DFT (PBE) run on AlBa2NbO6 (P4/mmm, #123) finished: theoretical density = 6.149 g/cm3, average distance from each atom to its closest neighbor = 2.152 Å, unit-cell edge length a = 4.043 Å, cell length c = 8.103 Å, average Nb-site bond length (6 nearest neighbors) = 2.008 Å
DFT (PBE) run on L12 Pt3Sn (Pm-3m, #221), at 6 GPa finished: unit-cell edge length a = 4.023 Å, theoretical density = 17.96 g/cm3, average distance from each atom to its closest neighbor = 2.845 Å, shortest Pt–neighbor distance in the first coordination shell = 2.845 Å, longest Pt–X distance (X = first-shell neighbor) = 2.845 Å, volumetric change = -2.760 %; vs experimental value: Pt3Sn (ordered Cu3Au type, Pm-3m) at ambient pressure: a = 3.993 Å
DFT-LDA run on B3PSb2 (P3m1) finished: reciprocal of the direction-averaged inverse hole effective mass = 0.242 m₀
AM05 run on tetragonal Mg2O4Ti, -4.5% biaxial strain in the (001) plane finished: strain energy E_s = 30.45 meV per atom, average in-plane stress (σ_xx + σ_yy)/2 (tensile > 0) = -10.38 GPa
rev-vdW-DF2 run on Ge3Si (P-6m2, #187), +2% uniaxial strain along [0001], other dimensions held (remark: doubtful: the gap is so narrow that the bands may be crossed or inverted) finished: computed E_g (direct) = 0.214 eV
r2SCAN+rVV10 run on AsFRe (P-6m2, #187), at 1.5 GPa finished: electronic density of states near the Fermi level (within about 0.2 eV) = 0.649 states/eV per atom
DFT (PBEsol) run on RbY2CuS4 (Cmcm) finished: bulk elastic modulus = 59 GPa
DFT (PBEsol) run on PtSn4 (Ccce) finished: average volume per atom = 23.4 Å³/atom; vs experimental value: volume = 23.39 Å³/atom (diffraction)
rVV10 run on AlBN2 (Pmma) finished: ΔH_f = -0.89 eV per atom
PET-OMat-S (machine-learned potential) run on Ba2O6SnTi (Fm-3m, #225), +2.4% biaxial strain in the (001) plane, other dimensions held finished: min. optical phonon freq. at Γ (imag. as negative) = 105.2 cm^-1
DFT-LDA run on RhCu3Al8 (C2), -2.4% biaxial strain in the (001) plane finished: average volume per atom = 14.1 Å³/atom
SevenNet-l3i5 (machine-learned potential) run on Au3F6Li2 (C2/m, #12) finished: ΔH_f = -1.42 eV per atom
MACE-MPA-0 (machine-learned potential) run on AgMo (Cmmm, #65) finished: G_VRH = 45.67 GPa, E_Hill = 126.5 GPa
HSE06+D3(BJ) run on EuYN2 (P-6m2), at 5 GPa finished: maximum spin magnetic moment on a single atom = 5.879 Bohr magnetons
PET-OMat-S (machine-learned potential) run on SiGe (R-3m) (remark: without LO-TO splitting) finished: highest phonon wavenumber at q = 0 (without LO–TO splitting) = 458 cm^-1; vs experimental value: Si0.5Ge0.5 (diamond-type random alloy, Fd-3m): highest zone-centre phonon = 490 cm⁻¹ (film, 300 K, Raman scattering)
DFT (r2SCAN) run on CN3Ti8 (C222, #21), +3.6% biaxial strain in the (001) plane finished: longest C–X distance (X = first-shell neighbor) = 2.113 Å, strain perpendicular to the (001) plane = -2.517 %